## Si6Ge3CSn2 (P1, triclinic), +3% biaxial strain in the (010) plane
DFT-PBEsol results
lattice parameter a: 6.899 Å
lattice parameter b: 6.728 Å
lattice parameter c: 6.927 Å
mass density: 4.125 g/cm³
mean distance to the closest neighbouring atom: 2.248 Å
shortest C nearest-neighbour distance: 1.980 Å

## wurtzite MgTe (P63mc, hexagonal), started as Cmc21
GLLB-SC results
calculated band-gap energy: 4.57 eV
lab value: band gap 3.49 eV (β, wurtzite, direct)

## Pb2Zn2S3Se (P3m1)
DFT-PBEsol results
volume: 26.2 Å³ per atom

## CuAu-type MgIn, -1% biaxial strain in the (110) plane
PET-OMat-S (machine-learned potential) results
remark: doubtful: it relaxed to a cell whose proportions differ from the given one's by over 8%
volume: 23.3 Å³ per atom
lab value: unstrained MgIn (P4/mmm): volume 23.03 Å³/atom (diffraction)

## CuAlC2O6 (R-3, rhombohedral)
MACE-MPA-0 (machine-learned potential) results
formation energy per atom: -1.67 eV per atom

## VPtSi (F-43m, cubic)
DFT-PBEsol results
elastic tensor component C12: 168.2 GPa
elastic tensor component C44: 73.36 GPa
highest spin moment of any atom: 1.004 μB
Voigt-Reuss-Hill Poisson ratio ν_VRH: 0.375
longitudinal sound velocity vl (polycrystalline): 5.192 km/s
transverse sound velocity vt of the polycrystalline aggregate: 2.323 km/s

## K3Sb (P63/mmc, hexagonal)
DFT-r2SCAN results
lattice parameter a: 6.076 Å
lattice parameter c: 10.77 Å
mass density: 2.305 g/cm³
mean distance to the closest neighbouring atom: 3.546 Å
shortest Sb nearest-neighbour distance: 3.508 Å
d_max from Sb to its first coordination shell: 3.944 Å
lab value: a = 6.03, c = 10.69 Å (α), density 2.35 g/cm³ (hexagonal, calculated density)

## In4Ga4SSe7 (Pm, monoclinic), +1.2% uniaxial strain along [010]
HSE06@PBE results
calculated min. direct gap: 1.111 eV

## PtV2P2Br2 (C2/m), -2% uniaxial strain along [100]
SevenNet-l3i5 (machine-learned potential) results
energy difference ΔE with respect to the unstrained lattice: 1.716 meV per atom
σ (uniaxial, tension positive): -1.395 GPa

## HfCoNiSi2 (I-4m2, tetragonal), -0.5% uniaxial strain along [110]
DFT-PBEsol results
lattice parameter a: 3.678 Å
lattice parameter c: 9.659 Å
mass density: 8.956 g/cm³
mean distance to the closest neighbouring atom: 2.354 Å
shortest Hf nearest-neighbour distance: 2.837 Å
d_max from Hf to its first coordination shell: 3.035 Å

## ZnSiBi2 (P4/mmm, tetragonal)
vdW-DF results
remark: doubtful
mean carrier speed at the Fermi energy: 8.367 10⁵ m/s

## ordered Mg0.75Zn0.25O (R3m, rhombohedral), -1% biaxial strain in the (0001) plane
DFT-PBE results
out-of-plane strain ε⊥ for the (0001) orientation: 0.363 %

## Li2TaNbO6 (C2, monoclinic), +3% uniaxial strain along [001]
PBE0@PBE results
calculated band-gap energy: 6.61 eV

## layered Li2MnO3, +1.5% biaxial strain in the (001) plane
DFT (LDA) results
hole conductivity effective mass (directional harmonic mean): 3.147 m_0
highest spin moment of any atom: 2.531 μB
energy difference ΔE with respect to the unstrained lattice: 3.229 meV per atom
mean in-plane normal stress in the tension-positive convention: 4.869 GPa
lab value: Li2MnO3 (C2/m): ordered moment 2.29 μB (for Mn, roughly, at 10 K, by neutron diffraction, on a single crystal)

## Sc3B5N8 (P3m1, trigonal)
r²SCAN+D3(BJ) results
volume: 10.0 Å³ per atom

## WGeSiO6 (P2)
DFT-PBE results
volume: 16.5 Å³ per atom

## In2PI (P-6m2, hexagonal)
DFT-r2SCAN results
remark: doubtful: it includes the strain energy of another functional's geometry
formation energy per atom: -0.20 eV per atom

## ZrSnSe4 (C2/m, monoclinic), -1% uniaxial strain along [001]
r²SCAN+D3(BJ) results
energy difference ΔE with respect to the unstrained lattice: 0.626 meV per atom
σ (uniaxial, tension positive): -0.786 GPa

## Zr6Co16Si7 (Fm-3m)
DFT-PBE results
formation energy per atom: -0.68 eV per atom

## In2GaAlO6 (Cm, monoclinic)
DFT-PBEsol results
hole conductivity effective mass (directional harmonic mean): 2.574 m_0

## Sb2FeGaO6 (R3, rhombohedral), -1% biaxial strain in the (0001) plane
DFT-PBEsol results
highest spin moment of any atom: 3.914 μB
energy difference ΔE with respect to the unstrained lattice: 2.451 meV per atom
mean in-plane normal stress in the tension-positive convention: -2.882 GPa

## Pb4Sn3Se7 (R-3m, rhombohedral), +2% biaxial strain in the (0001) plane, other dimensions held
MACE-MPA-0 (machine-learned potential) results
energy difference ΔE with respect to the unstrained lattice: 6.893 meV per atom
mean in-plane normal stress in the tension-positive convention: 1.822 GPa

## NbWIr6 (P-6m2, hexagonal), -1% uniaxial strain along [0001]
DFT-PBEsol results
DOS within ~0.2 eV of EF: 0.432 states/eV per atom
energy difference ΔE with respect to the unstrained lattice: 2.965 meV per atom
σ (uniaxial, tension positive): -6.325 GPa

## Ba2ZrSnO6 (P4/mmm)
SevenNet-l3i5+D3(BJ) (machine-learned potential) results
remark: without LO-TO splitting
highest-frequency Γ mode without LO–TO splitting: 697 1/cm